Simulation summary

formula; space group; system; theory; remark; result; observed
LaSbIn2O6; P-3m1, No. 164; at p = 1.5 GPa; PBEsol; -; atomic volume 14.9 Å^3/atom; -
Cd4SeTe3; Pmm2, No. 25; -3% equibiaxial strain in (100); WC; -; electron effective mass m* 0.05 mₑ; -
GaAlInP3; P3m1, No. 156; -; PBEsol; -; "harmonic mean of the directional hole effective masses 0.248 mₑ; Voigt–Reuss–Hill shear modulus 41.48 GPa; Young's modulus E in the Hill approximation 105.7 GPa; C11 140.3 GPa; C12 49.70 GPa"; -
WSiC2; P3m1, No. 156; -; PBEsol; -; "DOS near EF (about ±0.2 eV) 0.268 states/eV per atom; average vF 4.625 10⁵ m/s; Voigt–Reuss–Hill shear modulus 111.0 GPa; Young's modulus E in the Hill approximation 287.7 GPa; C11 412.2 GPa; C12 136.3 GPa"; -
HfTaNbC3; P3m1, No. 156; -; MACE-MPA-0 (machine-learned potential); -; atomic volume 11.6 Å^3/atom; -
TiWO5; Pmn2_1, No. 31; shear strain of +2.25% between the [010] and [100] directions; PBEsol; -; calculated band gap 0.71 eV; -
scandia; R-3c, No. 167; under uniaxial strain of -2% in the [1-100] direction; HSE03; -; calculated band gap 5.79 eV; unstrained Sc2O3 (Ia-3): band gap 6.0 eV (approximate)
LaYAl2O6; R32, No. 155; -; HSE06@PBE; -; calculated lowest direct band-gap energy E_dir 6.721 eV; -
high quartz (silicon dioxide); -; +1.6% equibiaxial strain in (0001); Vashishta (force field); -; min. optical phonon freq. at Γ (imag. as negative) -94.05 cm^-1; -
In7P4As3; Cm, No. 8; +2.4% equibiaxial strain in (001); PBE+D3(BJ); doubtful: the gap is so narrow that the bands may be crossed or inverted; calculated lowest direct band-gap energy E_dir 0.071 eV; -
SnO; -; sheet, +1% biaxial strain in its plane; PBE; -; "average nearest-neighbor distance ⟨dNN⟩ 2.265 Å; thickness d from the bottommost to the topmost atom 2.331 Å; shortest O nearest-neighbour distance 2.265 Å; maximum distance from O to its first-shell neighbors 2.265 Å"; -
Cd2InVAs4; I-4, No. 82; -; r2SCAN; doubtful: the gap is so narrow that the bands may be crossed or inverted; calculated lowest direct band-gap energy E_dir 0.527 eV; -
La2ReO5; P4/n, No. 85; -; MACE-MPA-0 (machine-learned potential); -; min. optical phonon freq. at Γ (imag. as negative) 62.85 cm^-1; -
MgCdSSe; Pmm2, No. 25; -; PBEsol; -; atomic volume 25.3 Å^3/atom; -
ScNbGe4; I422, No. 97; -; PET-OMat-S (machine-learned potential); -; atomic volume 19.3 Å^3/atom; -
Y2ScInN4; P2/m, No. 10; -; r2SCAN; -; electron effective mass m* 0.32 mₑ; -
Pd2GeSi; P4mm; +1.5% shear strain between [110] and [001]; r2SCAN; -; "DOS near EF (about ±0.2 eV) 0.225 states/eV per atom; average vF 7.881 10⁵ m/s; strain energy per atom 0.762 meV/atom; shearing stress (τ) 1.063 GPa"; -
Ge2Si; I-4m2; +2% biaxial strain in the (110) plane; Tersoff (force field); -; min. optical phonon freq. at Γ (imag. as negative) 134.5 cm^-1; -
AgTlTe; Pnma, No. 62; +1.6% equibiaxial strain in (001); PBE; -; atomic volume 29.3 Å^3/atom; unstrained AgTlTe (Pnma): volume 27.44 Å³/atom (diffraction)
NaLiIr2O4; P2/m, No. 10; -1.2% equibiaxial strain in (010); r2SCAN; -; calculated band gap 1.74 eV; -
Y3Sc4InN8; Pmmm, No. 47; -; PET-OMat-S (machine-learned potential); -; bulk modulus K 165 GPa; -
SrBi2O6; P-31m; +1.5% uniaxial strain along [0001]; MACE-MPA-0 (machine-learned potential); -; "strain energy per atom 0.693 meV/atom; σ (uniaxial, tension positive) 0.891 GPa"; -
titanite-type MnSi2O5; -; non-spin-polarized; PBEsol+U; doubtful: it includes the strain energy of another functional's geometry; energy relative to the FM-initialized state 4317 meV per Mn atom; -
MoSSe; P-6m2; +1% biaxial strain in the (0001) plane; GFN1-xTB (tight binding); doubtful: it relaxed to a cell whose proportions differ from the given one's by over 8%; min. optical phonon freq. at Γ (imag. as negative) 18.23 cm^-1; -